Simulation summary

Task: estimate the r²SCAN result for Rb4OsO4 (C2/m).
Answer: mean atomic volume 21.5 A^3/atom

Task: estimate the MGGAC result for orthorhombic PbZn2O3 (Immm).
Answer: electron effective mass m* 0.80 m_e

Task: estimate the r²SCAN result for orthorhombic Zr2Cr2CN3 (Imm2) (ISPIN = 1) (remark: doubtful: it includes the strain energy of another functional's geometry).
Answer: energy referenced to the state obtained from a ferromagnetic (FM) initial guess 147.9 meV per Cr atom

Task: estimate the PBEsol result for Mg6S5Se (C222).
Answer: calculated Eg (direct) 3.094 eV

Q: What does HSE06+BSE give for Rb3SbF6 (R3)?
A: The binding energy of the first direct exciton is 1.891 eV, the lowest bright exciton energy is 3.815 eV and the n at 589 nm including e–h interaction is 1.649.

Task: estimate the r²SCAN+D3(BJ) result for monoclinic C12H4Cl4S4 (P2_1/c) (pressure: 2 GPa).
Answer: mean atomic volume 13.1 A^3/atom
As measured, C12H4Cl4S4 (P21/c) at ambient pressure has a volume of 14.94 Å³/atom (123 K, diffraction).

Q: What does r²SCAN give for Ni6BBi2 (Fm-3m) (+1% uniaxial strain along [110], other dimensions held)?
A: The average distance from each atom to its closest neighbor is 2.147 Å, the minimum distance from B to its nearest neighbors is 1.974 Å and the longest B–X distance (X = first-shell neighbor) is 1.977 Å.

Q: What does PBEsol give for WIr2Ga (P4/mmm)?
A: The bulk elastic modulus is 290 GPa.

Task: estimate the HSE06 result for rhombohedral Ra4SrTe5 (R-3m) (in the unit cell of Ba4SrTe5).
Answer: calculated Eg (direct) 2.734 eV

Q: What does rigid-ion Morse (force field) give for rhombohedral barium stannate (R-3) (pressure: 10 GPa)?
A: The mean atomic volume is 14.9 A^3/atom.
In the lab, BaSnO3 (Pm-3m) at ambient pressure shows a volume of 13.87 Å³/atom (diffraction).

Q: What does PBEsol give for tetragonal Fe6Cu3PdMn2 (P4/mmm) (remark: doubtful)?
A: The N(E) within ~0.4 eV of EF is 0.979 states/eV per atom, the spin polarisation of the electronic states near the Fermi level is -24.35 % and the maximum local spin moment is 2.714 μB.

Task: estimate the r²SCAN+D3(BJ) result for monoclinic ZrPt2Se6 (C2/m) (biaxially strained by +2.4% in the (001) plane).
Answer: calculated band gap 0.54 eV